Simulation summary

| formula | symmetry | system | measured | functional | remark | result |
|---|---|---|---|---|---|---|
| GeSi2O6 | #5 | +0.5% biaxial strain in the (001) plane | - | rigid-ion Morse (force field) | - | E_strain 0.159 meV atom⁻¹; average of the two in-plane principal stresses (tension taken as positive) 0.366 GPa |
| Cd4Zn2S3Se3 | #156 | -0.75% biaxial strain in the (0001) plane | - | DFT-PBE | - | volume per atom 25.6 A^3/atom |
| WV2ReS8 | P-6m2 | - | - | optB88-vdW | - | volume per atom 18.0 A^3/atom |
| GaAl2Sb3 | P3m1 | -2.4% uniaxial strain along [0001] | - | PET-OMAD-S (machine-learned potential) | - | E_strain 4.629 meV atom⁻¹; uniaxial stress (tension positive) -2.105 GPa |
| yttrium (Y) | #229 | at 6 GPa | - | DFT-PBEsol | - | D(E) averaged from about 0.2 eV below to about 0.2 eV above E_F 2.281 states/eV per atom; mean magnitude of the group velocity on the Fermi surface 2.975 10⁵ m/s; enthalpy relative to hcp 125.5 meV atom⁻¹ |
| Na5InS4 | #11 | +1.5% biaxial strain in the (010) plane | - | DFT-PBEsol | - | reciprocal of the direction-averaged inverse hole effective mass 0.650 mₑ; E_strain 0.825 meV atom⁻¹; average of the two in-plane principal stresses (tension taken as positive) 0.522 GPa |
| HfOs | Pm-3m | -1% biaxial strain in the (111) plane | unstrained HfOs (CsCl type, Pm-3m): a = 3.239 Å | DFT-PBE | - | lattice parameter a 3.243 Å; density 17.96 g/cc; average nearest-neighbor distance ⟨d_NN⟩ 2.796 Å; minimum distance from Os to its nearest neighbors 2.796 Å; longest Os bond length in the first coordination shell 2.844 Å; relative change in the (111) interplanar spacing 0.904 % |
| Sc2Ge2O5 | #164 | - | - | rev-vdW-DF2 | - | m_e* 0.63 mₑ |
| Zr2NiZnAl2 | #12 | -3% biaxial strain in the (001) plane | - | DFT-PBE | - | volume per atom 16.4 A^3/atom |
| LaHfNO2 | #51 | on the lattice of LaTiNO2 | - | RPBE | - | reciprocal of the direction-averaged inverse hole effective mass 0.543 mₑ |
| Pt2NiAg2Cu7 | #25 | -1% biaxial strain in the (001) plane | - | RPBE | - | theoretical band-gap energy 0.00 eV |
| Ag2InGaS4 | #82 | +3.6% shear strain between [001] and [100] | - | PET-OMAD-S (machine-learned potential) | - | E_strain 2.100 meV atom⁻¹; shear stress 0.855 GPa |
| Li2Zn2GaSb | #6 | - | - | DFT-PBE | - | volume per atom 18.6 A^3/atom |
| Hf2P2S | #164 | - | - | DFT-PBE | - | E_f -0.82 eV per atom |
| ZrVSe4 | P4/mmm | - | - | DFT (r2SCAN) | - | magnetic moment 0.35 Bohr magnetons per atom |
| InAlAsSb | #25 | - | - | SevenNet-0+D3(BJ) (machine-learned potential) | without LO-TO splitting | ω_max(Γ) 311 cm^-1 |
| beryllium (Be) | #194 | +1.6% biaxial strain in the (0001) plane | - | optB86b-vdW | - | D(E) averaged from about 0.2 eV below to about 0.2 eV above E_F 0.070 states/eV per atom; average of the two in-plane principal stresses (tension taken as positive) 4.880 GPa |
| stannite copper cadmium tin selenide | - | -2.4% biaxial strain in the (001) plane | - | DFT-PBEsol | - | frequency of the lowest Γ-point optical mode (negative values denote imaginary frequencies) 44.56 cm^-1 |
| ordered Sr0.5Ca0.5H2 | #31 | - | - | hybrid DFT (HSE06) | - | theoretical min. direct gap 4.832 eV |
| antimony telluride (Sb2Te3) | #166 | - | shear modulus = 18 GPa (polycrystal, 300 K, resonant ultrasound), Young's modulus = 45 GPa (polycrystal, 300 K, resonant ultrasound) | optB88-vdW | - | Hill-averaged shear modulus G_H 13.83 GPa; isotropic Young's modulus in the Voigt–Reuss–Hill (VRH) scheme 33.15 GPa; C11 65.54 GPa; C12 17.10 GPa; C13 11.26 GPa; C33 11.96 GPa |
| YScInN3 | #156 | - | - | PET-MAD-S 1.6 (machine-learned potential) | - | C44 88.44 GPa; Poisson's ratio (Voigt–Reuss–Hill average) 0.246; polycrystalline P-wave velocity 7.081 km s⁻¹; S-wave velocity of the polycrystalline material 4.109 km s⁻¹; Debye temperature (elastic) 580.2 K |
| boron nitride (BN) | #216 | at 3 GPa | BN (cubic, F-43m) at ambient pressure: band gap = 6.1 eV | GW (G0W0@PBE) | doubtful: the pseudopotential, basis or grid may have caused an error | theoretical band-gap energy 6.02 eV |
| Pb2SnS4 | #40 | - | - | HSE06@PBE | - | theoretical band-gap energy 2.43 eV |
| Ga2AlAs3 | Imm2 | - | - | PET-OMat-S (machine-learned potential) | - | frequency of the lowest Γ-point optical mode (negative values denote imaginary frequencies) 75.60 cm^-1 |